Calculated properties

At the r2SCAN+rVV10 level, Hg2BaO2 (space group C2/m) shows a crystallographic density D_x of 7.73 g/cm^3, an E_hull (compound itself excluded from the hull) of 57 meV/atom and an atomization energy per atom of 3.26 eV per atom. According to DFT (r2SCAN), KRbI2Br4 (space group P2/m) has an electronic part of the relative permittivity (ε_el) of 4.21. At the r2SCAN+rVV10 level, AlSCl (space group P21/c) shows a mean atomic volume of 23.5 Å^3/atom. When NaAsS2 (P21/c) is measured, the density is 2.86 g/cm³ (monoclinic, directly measured density). At the r2SCAN+rVV10 level, NaAsS2 (space group P21/c) shows a crystallographic density D_x of 2.96 g/cm^3 and an atomization energy per atom of 3.30 eV per atom. At the r2SCAN+rVV10 level, PdBa2P3 (space group P21/c) shows a crystallographic density D_x of 5.29 g/cm^3, an E_hull (compound itself excluded from the hull) of -22 meV/atom, an atomization energy per atom of 4.35 eV per atom and a DOS at the Fermi level of 0.40 per eV per atom. According to r2SCAN, quasi-harmonic to first order, Al3RbP6O20 (space group C2221) has a r2SCAN-calculated average linear thermal expansivity at room temperature of 6.7 ppm/K, a linear thermal expansivity α averaged from 300 K to 1000 K using the r2SCAN meta-GGA of 8.3 ppm/K, a r2SCAN Grüneisen parameter γ at room temperature of 0.62, an α_V B_T (300 K, r²SCAN) of 1.22 MPa/K, a linear thermal expansion coefficient along the a axis at room temperature (r2SCAN) of 7.1 ppm/K and a r2SCAN lattice thermal expansion coefficient (1/b)(db/dT) at room temperature of 7.9 ppm/K. At the HSE06+D3 level, antimony sulfochloride (space group Pnma) shows a ΔH_f of -0.62 eV per atom. At the r2SCAN+rVV10 level, tin thiohypodiphosphate (space group R-3) shows a theoretical Kane energy parameter of the lowest vertical band-to-band transition of 0.40 eV and a theoretical absorption onset relative to the band gap of 0.42 eV. At the r2SCAN+rVV10 level, SnSr2Se3 (space group Imm2) shows a ΔH_f of -1.72 eV per atom. At the r2SCAN+rVV10 level, Sc2Sr3O5I2 (space group I4/mmm) shows a net magnetic moment μ of 0.00 μB per atom. According to r2SCAN, for the best-conducting or the mean polarisation, TaS2 (space group P63/mmc) has a lowest plasmon energy for the most conductive or the average polarisation of 0.79 eV. At the DFT (PBEsol) level, NaTcO3 (space group Pm-3m) shows a mean atomic volume of 11.1 Å^3/atom. At the r2SCAN+rVV10 level, PdBr2F (space group Immm) shows a ΔH_f of -0.66 eV per atom. According to DFT (r2SCAN), TaNiH2 (space group Cmcm) has a frequency of the highest optical mode at q = 0 neglecting LO–TO splitting of 1428 cm⁻¹, a lowest optical phonon frequency of 88 cm⁻¹ and a frequency of H vibrating in phase with its periodic images of 1277 cm⁻¹. At the r2SCAN+rVV10 level, Ba3CN3 (space group P63/m) shows a ΔH_f of -0.70 eV per atom. At the DFT (r2SCAN) level, Zn2Ir3La (space group P6/mmm) shows a crystallographic density D_x of 13.46 g/cm^3, an E_hull (compound itself excluded from the hull) of 37 meV/atom, an atomization energy per atom of 5.22 eV per atom and a DOS at the Fermi level of 0.64 per eV per atom. At the DFT (r2SCAN) level, lithium thioindate (space group Cmmm) shows a lowest exciton binding energy including phonon screening of 0.0858 eV, a phonon-screened radius of the lowest exciton of 12.5 Å, an energy below which phonons contribute 90% of the ionic screening of 54 meV, a relative reduction in the lowest exciton's binding energy due to phonon screening of 43 % and an E_b(direct exciton)/ħω(highest polar phonons) of 1.60. According to DFT (PBEsol), AgLaBaCl6 (space group P-6) (remark: without LO-TO splitting) has an ω_max(Γ) of 231 cm⁻¹. At the isotropic Eliashberg theory in PBEsol level, niobium phosphide (space group P63/mmc) shows an isotropic Eliashberg T_c of 0.0 K. When AuNa2 (I4/mcm) is measured, the volume is 25.31 Å³/atom (diffraction). At the DFT (PBE) level, AuNa2 (space group I4/mmm) shows a mean atomic volume of 24.4 Å^3/atom. At the r2SCAN+rVV10 level, SnHgK (space group P63/mmc) shows a crystallographic density D_x of 5.95 g/cm^3, an E_hull (compound itself excluded from the hull) of 124 meV/atom, an atomization energy per atom of 1.91 eV per atom and a DOS at the Fermi level of 0.43 per eV per atom. According to anisotropic Eliashberg theory in PBEsol, Ni2ScSi2 (space group I4/mmm) has a superconducting critical temperature T_c (anisotropic Migdal–Eliashberg) of 0.2 K. According to DFT (r2SCAN), Al2Ni (space group Fm-3m) has a phonon-limited resistivity at room temperature along the most conductive direction (r2SCAN) of 5.48 μΩ-cm, a r2SCAN electrical resistivity anisotropy ratio (max/min) of 1, a r2SCAN electron-phonon resistivity at 77 K in the Ziman approximation of 0.56 μΩ-cm, a temperature coefficient of resistivity (TCR) due to electron-phonon scattering at room temperature, calculated with r2SCAN of 0.394 % per K, a Drude mean free time of electrons at room temperature from the r2SCAN functional of 13.6 fs and a plasma energy ħω_p (r2SCAN) of 8.09 eV. At the DFT (PBEsol) level, Ga2YLa2 (space group P4/mbm) shows a crystallographic density D_x of 6.15 g/cm^3 and a DOS at the Fermi level of 1.11 per eV per atom.